Simulation summary

Formula & Space group & Case & Functional & Result & observed \\
\hline
O$_{13}$Pb$_4$Sb$_2$Ti$_2$ & Imm2 & neutral Sb monovacancy, 42-atom cell & r2SCAN & calculated widest gap near the Fermi level 0.938 eV; calculated gap between filled and empty levels 0.000 eV & - \\
Al$_2$MgO$_4$ spinel & Fd$\bar{3}$m & neutral Mg monovacancy, 28-atom cell & PBE0 & calculated widest gap near the Fermi level 5.007 eV; calculated gap between filled and empty levels 1.926 eV; net spin moment of the cell 2 μB; largest spin moment on one atom 0.428 μB & - \\
ordered InTe$_{0.5}$Se$_{0.25}$S$_{0.25}$ & P3m1 & under -1% of biaxial strain in the (0001) plane (on the ordered crystal's own axes) & PBE+D3 & calculated widest gap near the Fermi level 0.219 eV; calculated gap between filled and empty levels 0.219 eV & - \\
GaLaO$_3$ & Imma & - & r2SCAN0 & calculated widest gap near the Fermi level 6.442 eV; calculated gap between filled and empty levels 6.442 eV & GaLaO3 (Pnma): band gap 4.4 eV \\
PdSnTh & F$\bar{4}$3m & As dopant on a Sn site, 25% As & AM05 & calculated widest gap near the Fermi level 0.241 eV; calculated gap between filled and empty levels 0.000 eV & - \\
CuP$_2$ & P2$_1$/c & - & PBE & calculated widest gap near the Fermi level 0.767 eV; calculated gap between filled and empty levels 0.767 eV & band gap 1.55 eV (optical absorption edge at room temperature) \\
behierite (BO$_4$Ta) & - & - & PBEsol & calculated widest gap near the Fermi level 3.578 eV; calculated gap between filled and empty levels 3.578 eV & - \\
Al$_2$GaO$_6$Sc & R3 & - & r2SCAN & calculated widest gap near the Fermi level 5.245 eV; calculated gap between filled and empty levels 5.245 eV & - \\